bismuthinite (bismuth trisulfide) [Pnma, No. 62], +0.75% biaxial strain parallel to (100) by sX-LDA -> calculated smallest direct gap 1.706 eV [measured: Bi2S3 (Pnma): smallest direct gap = 1.7 eV (electrodeposited film)]
Al4As5Sc [I-4, No. 82], lattice parameters set to GaAl4As5 values by DD-RSH-CAM -> calculated smallest direct gap 2.645 eV
zinc tin trioxide [C2/m, No. 12] by r2SCANh+SOC -> calculated smallest direct gap 3.083 eV [measured: ZnSnO3 (R-3): optical gap = 3.7 eV (at an unstated temperature, by optical absorption)]
AlH6K2Li [Fm-3m, No. 225], at 1.5 GPa by rev-vdW-DF2 -> calculated smallest direct gap 3.282 eV
Al5As3Sb2 [Imm2] by r2SCAN0 -> calculated smallest direct gap 2.245 eV
As4B4InN [R3m, No. 160], +2.4% biaxial strain parallel to (10-10), zero out-of-plane strain by r2SCAN (remark: doubtful: the gap is so narrow that the bands may be crossed or inverted) -> calculated smallest direct gap 0.136 eV
GaAl4P2As3 [I-4m2], +1.5% uniaxial strain along [110] by HSE06 -> calculated smallest direct gap 2.186 eV
LiNbO3-type magnesium metasilicate by LDA -> calculated smallest direct gap 5.958 eV [measured: MgSiO3 (enstatite, Pbca): band gap = 8.8 eV (300 K, normal-incidence specular reflectance)]
HRb3Te [Pm-3m, No. 221], lattice parameters set to K3TeH values by WC -> calculated smallest direct gap 2.737 eV
InAu2AsS4 [P1], on the lattice of InAu2AsSe4 by evGW0@r2SCAN -> calculated smallest direct gap 2.484 eV
Ag2F5Sc [Immm, No. 71] by r2SCAN -> calculated smallest direct gap 2.124 eV
AsIn6P5 [C222, No. 21] by vdW-DF2 -> calculated smallest direct gap 0.202 eV
F2MgSSr [P4mm, No. 99] by MN12-SX -> calculated smallest direct gap 4.063 eV
Ag2AlBS4 [I-4], -0.75% biaxial strain in the (001) plane by PBEsol -> calculated smallest direct gap 2.182 eV
RbNaZn2P2 [P4mm] by HSE06 -> calculated smallest direct gap 1.289 eV
beta-tellurium(VI) oxide, -1.6% biaxial strain parallel to (10-10) by PBEsol -> calculated smallest direct gap 1.568 eV
BGa2InP4 [R3m, No. 160], +1% biaxial strain parallel to (0001) by GW (G0W0@HSE06) -> calculated smallest direct gap 1.046 eV
wurtzite aluminium phosphide by HSE06 -> calculated smallest direct gap 3.230 eV [measured: AlP (phase not stated): smallest direct gap = 3.62 eV (77 K)]
Li3PSe3Te [Cm, No. 8], +1.5% biaxial strain parallel to (100) by PBEsol -> calculated smallest direct gap 1.720 eV
Mg3O4Zn [R-3m, No. 166] by DD-r2SCANH -> calculated smallest direct gap 6.782 eV
BiKNa2O4 [I-42m, No. 121] by DD-RSH-CAM -> calculated smallest direct gap 4.881 eV
GeSn [C2/m, No. 12], at 6 GPa by HSEsol -> calculated smallest direct gap 0.625 eV
hafnium titanate [Pmn21, No. 31] by PBEsol -> calculated smallest direct gap 1.552 eV
Ba2CdWO6 [I4/m], at 2 GPa by HSE06 -> calculated smallest direct gap 4.889 eV